Simulation summary

hexagonal GaTe (space group P63/mmc)
functional: PBE+D4
volume: 29.5 Å³ per atom
measured: GaTe (C2/m): volume = 29.94 Å³/atom (diffraction)

tetragonal hafnium(IV) oxide
functional: GGA-PBE
remark: doubtful: the result may have an error that comes from the set-up or the analysis
mean electron mass: 0.87 electron masses

1T-HfS2 (space group P-3m1), +3.38% shear strain between [1-100] and [11-20]
functional: GW (G0W0@PBE)
calculated band gap: 1.74 eV
measured: unstrained HfS2 (1T layered, P-3m1): band gap = 2.0 eV

tetragonal Ga2BC2 (space group I4/mmm)
functional: GGA-PBE
density: 5.139 g/cm³
lattice constant a: 3.318 Å
mean distance from the Ga site to its 5 nearest neighbours: 2.299 Å

4H-carborundum, -2.4% isotropic strain within the (0001) plane
functional: non-SCC DFTB (tight binding)
remark: without LO-TO splitting
top optical phonon: 934 cm⁻¹
measured: unstrained SiC (3-layer polytype, F-43m): highest zone-centre phonon = 795 cm⁻¹ (Raman)

orthorhombic ordered GeS0.5Se0.5 (space group Pmn2_1)
functional: LDA
volume: 20.1 Å³ per atom

monoclinic Ti2IrPtSi4 (space group Pm), +1.5% isotropic strain within the (100) plane
functional: SCAN
volume: 14.2 Å³ per atom

hexagonal close-packed elemental ruthenium
functional: optB88-vdW
remark: without LO-TO splitting
top optical phonon: 252 cm⁻¹